Calculated properties

Compound; Symmetry; Theory; Result; experiment
Al₂AsGa₂Sb₃; Cm; SevenNet-0 (machine-learned potential); "GH 18.67 GPa; polycrystalline Young's modulus (Hill) 49.60 GPa; VRH Poisson's ratio 0.328; Vickers hardness HV from an empirical formula 2.819 GPa; longitudinal acoustic velocity (polycrystalline average) 3.965 km/s; shear sound speed (polycrystalline) 2.004 km/s"; -
cinnabar-type mercuric selenide; P3₂21; DFT-r2SCAN; "GH 10.68 GPa; polycrystalline Young's modulus (Hill) 26.26 GPa; C11 27.61 GPa; C12 5.71 GPa; C13 10.94 GPa"; HgSe (F-43m): shear modulus = 14.8 GPa (isotropic average of measured elastic constants)
CaF2-type iron disilicide; -; PET-OMat-S (machine-learned potential); "GH 49.26 GPa; polycrystalline Young's modulus (Hill) 130.4 GPa; total-energy difference E − E_P4/mmm 131.2 meV per atom; VRH Poisson's ratio 0.324; longitudinal acoustic velocity (polycrystalline average) 6.329 km/s; shear sound speed (polycrystalline) 3.230 km/s"; FeSi2 (Cmce): Young's modulus = 205 GPa
GeSiTiW; Pmm2; PET-MAD-S 1.6 (machine-learned potential); "GH 64.55 GPa; polycrystalline Young's modulus (Hill) 169.1 GPa; VRH Poisson's ratio 0.309; longitudinal acoustic velocity (polycrystalline average) 5.064 km/s; shear sound speed (polycrystalline) 2.660 km/s; ΘD (elastic) 358.1 K"; -
Cs₂GaInSe₄; I-42m; MACE-MPA-0 (machine-learned potential); "GH 10.04 GPa; polycrystalline Young's modulus (Hill) 25.72 GPa; C11 31.92 GPa; C12 12.55 GPa; C13 4.16 GPa; C33 78.77 GPa"; -
AlAsBSb; R3m; SevenNet-l3i5 (machine-learned potential); "GH 30.80 GPa; polycrystalline Young's modulus (Hill) 80.10 GPa; C11 107.4 GPa; C12 40.85 GPa; C13 44.02 GPa; C33 132.8 GPa"; -
dilithium selenide (Li₂Se); Fm-3m; DFT (LDA); "GH 29.29 GPa; polycrystalline Young's modulus (Hill) 70.16 GPa; C11 73.67 GPa; C12 21.20 GPa; C44 31.52 GPa"; -
Ge₂HfSi₆Ti₃; P2; MACE-MPA-0 (machine-learned potential); "GH 93.94 GPa; polycrystalline Young's modulus (Hill) 232.9 GPa"; -
Fe₃GaTi₂; P6₃/mmc; PET-OMat-S (machine-learned potential); "GH 68.72 GPa; polycrystalline Young's modulus (Hill) 180.5 GPa; C11 285.7 GPa; C12 89.45 GPa; C13 104.3 GPa; C33 281.7 GPa"; -
TaMoN2; P-6; MACE-MPA-0 (machine-learned potential); "GH 63.71 GPa; polycrystalline Young's modulus (Hill) 177.1 GPa; C11 348.3 GPa; C12 281.8 GPa; C13 182.7 GPa; C33 429.8 GPa"; -
Al₂GaO₆Sc; R3; SevenNet-l3i5 (machine-learned potential); "GH 95.05 GPa; polycrystalline Young's modulus (Hill) 246.1 GPa; C11 359.9 GPa; C12 157.5 GPa; C13 111.2 GPa; C33 323.8 GPa"; -
HfMn₄Sc; F-43m; PET-OMat-S (machine-learned potential); "GH 18.55 GPa; polycrystalline Young's modulus (Hill) 53.19 GPa; C11 179.0 GPa; C12 110.5 GPa; C44 12.00 GPa"; -
magnesium diiodide (MgI₂); R-3m; DFT (LDA); "GH 12.11 GPa; polycrystalline Young's modulus (Hill) 30.67 GPa; C11 53.73 GPa; C12 15.80 GPa; C13 9.62 GPa"; -
Mg2C2O3Se3; C2; SevenNet-l3i5 (machine-learned potential); "GH 8.28 GPa; polycrystalline Young's modulus (Hill) 22.48 GPa; VRH Poisson's ratio 0.358; longitudinal acoustic velocity (polycrystalline average) 3.582 km/s; shear sound speed (polycrystalline) 1.685 km/s; ΘD (elastic) 206.8 K"; -
antimony tritelluride (Sb₂Te₃); R-3m; PET-MAD-S 1.6+D3(BJ) (machine-learned potential); "GH 17.99 GPa; polycrystalline Young's modulus (Hill) 44.81 GPa; C11 60.89 GPa; C12 16.70 GPa; C13 18.68 GPa; C33 38.81 GPa"; shear modulus = 18 GPa (polycrystal, 300 K, resonant ultrasound), Young's modulus = 45 GPa (polycrystal, 300 K, resonant ultrasound)
Ge5C3; P-43m; DFT-PBE; "GH 94.43 GPa; polycrystalline Young's modulus (Hill) 225.0 GPa; C11 218.3 GPa; C12 72.99 GPa; C44 112.5 GPa; VRH Poisson's ratio 0.191"; -